DFT results

compound & space group & functional & formation energy [eV per atom] & lab value \\
\hline
AgIn3 & R-3m & DFT (r2SCAN) & 0.01 & - \\
Ba8In8O19 & Cm & hybrid DFT (HSE06) & -2.07 & - \\
Ag2HgSiSe4 & I-4 & r2SCAN+rVV10 & -0.30 & - \\
Zn₂SiO₄ & No. 62 & hybrid DFT (HSE06) & -2.10 & Zn2SiO4 (R-3): formation enthalpy = -1643 kJ/mol, or -2.433 eV/atom (298 K, Kubaschewski's thermochemical tables) \\
Ni₃GaTe₂ & No. 194 & r2SCAN+rVV10 & -0.31 & - \\
Ce₃GeO₈ & No. 121 & DFT (r2SCAN) & -3.19 & - \\
La₄Ir₆O₁₉ & No. 197 & DFT (r2SCAN) & -1.90 & - \\
alpha-V4As3 & Cmcm & DFT (r2SCAN) & -0.61 & - \\